First-principles data

Task: estimate the rev-vdW-DF2 result for H₂NiO₂ [P-3m1] (+1.5% biaxial strain in the (0001) plane, other dimensions held) (remark: without LO-TO splitting).
Answer: highest zone-center phonon frequency 3596 cm-1
As measured, unstrained H2NiO2 (P-3m1) has a highest zone-centre phonon of 3634 cm⁻¹ (powder, FTIR spectroscopy).

Q: What does MACE-MPA-0 (machine-learned potential) give for NiGeS₂ [P-3m1] (remark: without LO-TO splitting)?
A: The highest zone-center phonon frequency is 242 cm-1.

Q: What does PBEsol give for L12 Pd₃Sn [Pm-3m] (+1% uniaxial strain along [111]) (remark: without LO-TO splitting)?
A: The highest zone-center phonon frequency is 207 cm-1.

Q: What does PET-OMat-S (machine-learned potential) give for CdZnO2 [Pmc21] (+2.25% biaxial strain in the (010) plane, other dimensions held) (remark: without LO-TO splitting)?
A: The highest zone-center phonon frequency is 467 cm-1.

Task: estimate the PBEsol result for Mg₂HfZrO₆ [Fm-3m] (remark: without LO-TO splitting).
Answer: highest zone-center phonon frequency 920 cm-1

Task: estimate the PBEsol result for samarium monosulfide [Fm-3m] (remark: without LO-TO splitting).
Answer: highest zone-center phonon frequency 239 cm-1
Experimentally, it has a highest zone-centre phonon of 185.5 cm⁻¹ (black (divalent) phase, single crystal, 295 K, infrared reflectivity).

Task: estimate the PET-OMat-S (machine-learned potential) result for Co₄HfZrSi₄ [Cmmm] (remark: without LO-TO splitting).
Answer: highest zone-center phonon frequency 499 cm-1

Task: estimate the CHGNet 0.3.0+D3(BJ) (machine-learned potential) result for silver bismuth sulfide [R-3m] (+3.6% uniaxial strain along [11-20], other dimensions held) (remark: without LO-TO splitting).
Answer: highest zone-center phonon frequency 191 cm-1

Task: estimate the PBEsol result for ThRu₃Si₂ [P6/mmm] (remark: without LO-TO splitting).
Answer: highest zone-center phonon frequency 439 cm-1

Q: What does PET-OMAD-S (machine-learned potential) give for Sc₂PtCdZn₂ [Amm2] (remark: without LO-TO splitting)?
A: The highest zone-center phonon frequency is 289 cm-1.

Q: What does MACE-MPA-0 (machine-learned potential) give for In₄Al₂N₅P [P3m1] (remark: without LO-TO splitting)?
A: The highest zone-center phonon frequency is 684 cm-1.

Task: estimate the LDA result for Al4AsP3 [P-43m] (remark: without LO-TO splitting).
Answer: highest zone-center phonon frequency 430 cm-1

Task: estimate the MACE-MPA-0 (machine-learned potential) result for Fe2GaB2 [Cmmm] (remark: without LO-TO splitting).
Answer: highest zone-center phonon frequency 885 cm-1

Task: estimate the PET-OMat-S (machine-learned potential) result for Ba₂MnTaO₆ [P4/mmm] (remark: without LO-TO splitting).
Answer: highest zone-center phonon frequency 669 cm-1

Task: estimate the PET-MAD-S 1.6 (machine-learned potential) result for InGaAlSb3 [Imm2] (-0.5% uniaxial strain along [001]) (remark: without LO-TO splitting).
Answer: highest zone-center phonon frequency 317 cm-1

Q: What does PET-OMat-S (machine-learned potential) give for InAlPAs [Pmn2₁] (remark: without LO-TO splitting)?
A: The highest zone-center phonon frequency is 393 cm-1.

Q: What does PET-OMAD-S (machine-learned potential) give for CaPb3S2Se2 [R-3m] (remark: without LO-TO splitting)?
A: The highest zone-center phonon frequency is 229 cm-1.

Task: estimate the LDA result for gamma-InSe [R3m] (+1% biaxial strain in the (0001) plane) (remark: without LO-TO splitting).
Answer: highest zone-center phonon frequency 226 cm-1
Experimentally, unstrained InSe (gamma (layered), R3m) has a highest zone-centre phonon of 227 cm⁻¹ (Raman).

Q: What does MACE-MPA-0 (machine-learned potential) give for Ga₃AlAs₄ [I-42m] (+3% uniaxial strain along [100]) (remark: without LO-TO splitting)?
A: The highest zone-center phonon frequency is 324 cm-1.

Q: What does PBEsol give for PdMg₄ [Ccce] (remark: without LO-TO splitting)?
A: The highest zone-center phonon frequency is 275 cm-1.

Task: estimate the SevenNet-l3i5 (machine-learned potential) result for GdRuNiSi₂ [I-4m2] (remark: without LO-TO splitting).
Answer: highest zone-center phonon frequency 370 cm-1

Task: estimate the PBE result for cadmium metaarsenate [P-31m] (remark: without LO-TO splitting).
Answer: highest zone-center phonon frequency 701 cm-1

Q: What does PBE give for HfZrN2 [P4/mmm] (+1.6% biaxial strain in the (001) plane) (remark: without LO-TO splitting)?
A: The highest zone-center phonon frequency is 505 cm-1.

Task: estimate the PET-OMat-S (machine-learned potential) result for SrCaHfRuO6 [F-43m] (remark: without LO-TO splitting).
Answer: highest zone-center phonon frequency 832 cm-1

Task: estimate the PBEsol result for rutile SnO2 [P42/mnm] (remark: without LO-TO splitting).
Answer: highest zone-center phonon frequency 732 cm-1
When SnO2 (P42/mnm) is measured, the highest zone-centre phonon is 781 cm⁻¹ (Raman).

Q: What does MACE-MPA-0+D3(BJ) (machine-learned potential) give for W₂S₃Te [Imm2] (remark: without LO-TO splitting)?
A: The highest zone-center phonon frequency is 424 cm-1.

Q: What does r2SCAN give for magnesium tin nitride [R3m] (on the lattice of MgGeN2) (remark: without LO-TO splitting)?
A: The highest zone-center phonon frequency is 785 cm-1.

Task: estimate the PET-OMat-S (machine-learned potential) result for TaSbO₅ [Pm] (remark: without LO-TO splitting).
Answer: highest zone-center phonon frequency 856 cm-1

Q: What does PBE give for a sheet of GeSe (+1% biaxial strain in its plane) (remark: without LO-TO splitting)?
A: The highest zone-center phonon frequency is 232 cm-1.

Task: estimate the PBE result for LiH₂OCl [Cmcm] (remark: without LO-TO splitting).
Answer: highest zone-center phonon frequency 3380 cm-1

Task: estimate the MACE-MPA-0 (machine-learned potential) result for wurtzite indium antimonide [P6₃mc] (-1% biaxial strain in the (11-20) plane) (remark: without LO-TO splitting).
Answer: highest zone-center phonon frequency 176 cm-1
In the lab, unstrained InSb (F-43m) shows a highest zone-centre phonon of 179.5 cm⁻¹ (300 K, THz-TDS and far-FTIR reflectivity).

Task: estimate the PET-OMat-S (machine-learned potential) result for IrMo₂Al [P4/mmm] (remark: without LO-TO splitting).
Answer: highest zone-center phonon frequency 340 cm-1